With r2SCAN+rVV10, we obtain for Hf2Al (I4/mcm) an E_f of -0.3 eV per atom. With r2SCAN+rVV10, we obtain for Ra2SrCl6 (I4/mmm) a calculated Eg^dir of 5.70 eV. Calculations on Sr3GeN (Pm-3m) with r2SCAN, from the optical spectrum yield a conduction-electron plasma energy of 2.33 eV. Calculations on Th2Mo2C3 (C2/m) with PBEsol, quasi-harmonic to first order yield an average linear thermal expansion coefficient at room temperature (PBEsol) of 4.6 ×10⁻⁶ K⁻¹, a linear thermal expansivity α averaged from 300 K to 1000 K using the PBEsol functional of 5.5 ×10⁻⁶ K⁻¹, a PBEsol Grüneisen parameter γ at room temperature of 1.08 and a thermal pressure coefficient αK_T at room temperature (PBEsol) of 2.34 MPa/K. With r2SCAN+rVV10, we obtain for CsCuMoS4 (I-4) a volumetric mass density of 3.86 g/cm³, an energy above the lowest-energy combination of other phases of -3 meV per atom and a cohesive energy of the solid of 4.21 eV per atom. Calculations on NaCdP (P4/nmm) with r²SCAN (remark: without LO-TO splitting) yield a highest optical phonon frequency at Γ of 279 cm^-1. With r2SCAN+rVV10, we obtain for BiSbOS2 (P4/nmm) a DOS effective mass of electrons mde of 1.31 m₀, a lightest principal electron mass of 0.12 m₀, a maximum directional electron effective mass of 9.62 m₀, an interband spacing to the next-higher band at the electron band edge of 0.13 eV, a hole density-of-states effective mass of 0.53 m₀ and a smallest principal effective mass of holes of 0.04 m₀. Calculations on RbCuO2 (Cmcm) (start: r²SCAN) with GW (G0W0@r2SCAN) yield a calculated band gap of 3.3 eV. With r²SCAN, we obtain for Ca8Si19O40F12 (P2) an E_f of -3.3 eV per atom. With r²SCAN, we obtain for AgS (P63/mmc) a net magnetization of 0.0 μB per atom. Calculations on rock-salt SnSb (Fm-3m) with linear response in PBEsol yield an electron-phonon interaction constant λ of 0.59. As measured, SnSb (alloy, R-3m) has an electron–phonon coupling constant of 0.52 (by McMillan's formula, inverted McMillan formula). With r²SCAN, we obtain for CsRbAu (C2/m) a spectral width of the transparent region above the lowest plasmon frequency of 0.00 eV, a width of the spectral range with hyperbolic behavior of 0.00 eV, a C* value in CIELAB colour space of 6, a L* of 38, a CIE a* of 5 and a CIELAB b* of -4. Calculations on SnSb2Te3I2 (R-3m) with r2SCAN+rVV10 with independent particles and HSE06's gap, at long wavelengths yield an independent-particle birefringence Δn in the long-wavelength limit of 0.553 and an index of refraction n(λ → ∞) at the independent-particle level of 4.44. Calculations on CaNiCu2Zn2 (Amm2) with r²SCAN yield an E_f of -0.2 eV per atom. With GGA-PBEsol, we obtain for LiSrP (Pnma) a dimensionless Fröhlich parameter α (electrons) of 1.04, a binding energy of the large electron polaron of 35.3 meV, a hole Fröhlich coupling constant α of 0.96, a binding energy of the large hole polaron of 32.6 meV, an electronic dielectric constant used for the polaron calculation of 8.34 and a static dielectric constant used in the polaron calculation of 18.9. With r2SCAN+rVV10, we obtain for Ba2CaMoO6 (Fm-3m) a mean atomic volume of 15 Å³ per atom. When it is measured, the volume is 14.71 Å³/atom (diffraction).